| formula | space group | case | method | remark | top zone-centre optical mode [cm^-1] | experiment |
|---|---|---|---|---|---|---|
| PdRhTi4 | P4/mmm, No. 123 | - | r²SCAN | without LO-TO splitting | 329 | - |
| half-Heusler PtSbSc | F-43m, No. 216 | (110) biaxial strain, ε = -3% | r²SCAN | without LO-TO splitting | 258 | - |
| magnesium sulfate | I-4, No. 82 | - | HSE06 | without LO-TO splitting | 1182 | MgSO4 (Pnma): highest zone-centre phonon 1256 cm⁻¹ (powder, Raman spectroscopy) |
| zinc metasilicate | R-3c, No. 167 | - | PBEsol | without LO-TO splitting | 1021 | - |
| Cd2SSe | I4_1/amd, No. 141 | (001) biaxial strain, ε = +0.75% | r²SCAN | without LO-TO splitting | 247 | - |
| GaMnV | I4mm, No. 107 | ε_[001] = -0.75%, uniaxial | PBEsol | without LO-TO splitting | 348 | - |
| arsenic triselenide | P-3m1, No. 164 | - | SevenNet-l3i5+D3(BJ) (machine-learned potential) | without LO-TO splitting | 270 | - |
| CdHg4Te5 | R3m | - | PET-MAD-S 1.6 (machine-learned potential) | without LO-TO splitting | 146 | Hg0.8Cd0.2Te (alloy, F-43m): highest zone-centre phonon 154.2 cm⁻¹ (film, 30 K, far-infrared reflectivity) |
| AsCu3Se2Te2 | C2, No. 5 | [001] axis strained by +3%, remaining dimensions unchanged | SevenNet-l3i5 (machine-learned potential) | without LO-TO splitting | 182 | - |
| hexagonal gallium nitride | - | (11-20) biaxial strain, ε = +3% | PBEsol | without LO-TO splitting | 631 | unstrained GaN (P63mc): highest zone-centre phonon 692 cm⁻¹ (300 K, inelastic x-ray scattering) |
| Ba2LaO6Ru | R-3, No. 148 | (0001) biaxial strain, ε = -1.5% | HISS | not the ground state; without LO-TO splitting | 810 | - |
| Be2HgZnTe4 | P3m1 | - | PBEsol+U | without LO-TO splitting | 481 | - |
| Au5W | Cmmm, No. 65 | - | PBEsol | without LO-TO splitting | 153 | - |
| Cu2IrMg | P4/mmm, No. 123 | - | PET-OMat-S (machine-learned potential) | without LO-TO splitting | 320 | - |
| IrMgScSi | F-43m, No. 216 | - | MACE-MPA-0 (machine-learned potential) | without LO-TO splitting | 328 | - |
| Nb3Ta4 | I4/mmm, No. 139 | - | PET-OMat-S (machine-learned potential) | without LO-TO splitting | 188 | - |
| HgSeTeZn | I2_12_12_1, No. 24 | under 8 GPa | PET-OMAD-S (machine-learned potential) | without LO-TO splitting | 273 | - |
| MnNiPtSc | F-43m, No. 216 | constrained to the ScMnRhPt lattice | MACE-MPA-0 (machine-learned potential) | without LO-TO splitting | 225 | - |
| chalcopyrite BCuSe2 | I-42d, No. 122 | ε_[001] = -4.5%, uniaxial | r²SCAN | without LO-TO splitting | 596 | - |
| GaNb2PbSb2 | P-4m2, No. 115 | constrained to the GeNb2GaSb2 lattice | PBEsol | without LO-TO splitting | 261 | - |
| AsCaClMg | R-3m, No. 166 | under 1.5 GPa | HSE06+D3 | without LO-TO splitting | 311 | - |
| Al4Ca3Cd2 | P-62m, No. 189 | - | PBEsol | without LO-TO splitting | 310 | - |
| BrCl3Li4 | Pm-3m, No. 221 | (001) biaxial strain, ε = +2.4% | WC | without LO-TO splitting | 350 | - |
| FHO | P2_12_12_1, No. 19 | under 4 GPa | vdW-DF-cx | without LO-TO splitting | 2886 | - |
| ScSn2TaO6 | Amm2 | - | PET-MAD-S 1.6+D3(BJ) (machine-learned potential) | without LO-TO splitting | 740 | - |
| Al3Bi2InP2 | Cmm2, No. 35 | - | PET-MAD-S 1.6 (machine-learned potential) | without LO-TO splitting | 364 | - |
| K3In2I5 | C2/m | on the lattice of Tl3In2I5 | PBEsol | without LO-TO splitting | 126 | - |
| silver indium selenide | R-3m, No. 166 | ε_[1-100] = +1.5%, uniaxial | PET-OMAD-S (machine-learned potential) | without LO-TO splitting | 156 | unstrained AgInSe2 (I-42d): highest zone-centre phonon 219 cm⁻¹ (single crystal, polarised far-infrared reflectivity at room temperature) |
| Al6HfTi | P4/mmm, No. 123 | - | PBEsol | without LO-TO splitting | 338 | - |
| AlCu2GaO2Se2 | C2, No. 5 | - | MACE-MPA-0 (machine-learned potential) | without LO-TO splitting | 696 | - |
| LaFe2Ga2 | I4/mmm | - | r²SCAN | without LO-TO splitting | 239 | - |
| Pb3S5SeSn3 | Cm, No. 8 | - | MACE-MPA-0 (machine-learned potential) | without LO-TO splitting | 223 | - |